DFT results

PtNiGe2 (Pmc2_1, No. 26), (001) in-plane biaxial strain of +1.2% / DFT (PBE) / longest Ni–neighbour distance in the first coordination sphere 2.538 Å / strain component in the direction normal to (001) -1.208 %
BaMoSb2 (I4/mmm) / DFT-LDA (remark: doubtful: it includes the strain energy of another functional's geometry) / formation energy per atom -0.40 eV/atom
MnCu7Sb4 (Amm2), -1% uniaxial strain along [001] / DFT (PBE) / atomic volume 16.8 Å3/atom
YNi4B (P6/mmm, No. 191) / r2SCAN meta-GGA / average DOS within approximately ±0.4 eV of the Fermi level 0.527 states/eV per atom
CrTiNbN3 (P3m1, No. 156) / PET-OMat-S (machine-learned potential) / isotropic shear modulus μ (Hill approximation) 122.0 GPa / VRH-averaged elastic modulus E 314.0 GPa / elastic stiffness coefficient c11 429.6 GPa / elastic stiffness coefficient c12 163.2 GPa / elastic stiffness coefficient c13 172.2 GPa / elastic stiffness coefficient c33 344.0 GPa
cubic lanthanum aluminate, (001) in-plane biaxial strain of -0.5% / DFT (PBE) / calculated band gap E_g 3.46 eV; vs observed: unstrained LaAlO3 (amorphous): band gap = 5.6 eV
CdHgSe2 (R3m, No. 160) / Stillinger-Weber (force field) (remark: without LO-TO splitting) / highest Γ-point phonon frequency 249 cm^-1
t-zirconia / GW (G0W0 from PBE) / calculated minimum direct energy gap 5.652 eV; vs observed: ZrO2 (tetragonal, P42/nmc): smallest direct gap = 5.87 eV (film, nanostructure, 5 nm layers in Al2O3 nanolaminate, Al2O3 absorption subtracted, optical transmission and reflection)
tetragonal tantalum (P4_2/mnm, No. 136) / PET-OMAD-S (machine-learned potential) / atomic volume 18.0 Å3/atom; vs observed: Ta (P-421m): volume = 18.34 Å³/atom (diffraction)
α-MoSi2 (I4/mmm), +1.2% uniaxial strain along [001] / DFT (PBE) / lowest optical-branch frequency at the BZ center (negative for an imaginary mode) 266.1 cm^-1
NbWO4 (Cmmm, No. 65), under uniaxial strain of -0.8% in the [100] direction / DFT (PBEsol) / E_strain 1.326 meV/atom / uniaxial stress σ (positive in tension) -4.867 GPa
HgI2 (mercuric iodide), 2D sheet / r2SCAN meta-GGA / CBM depth below vacuum 4.70 eV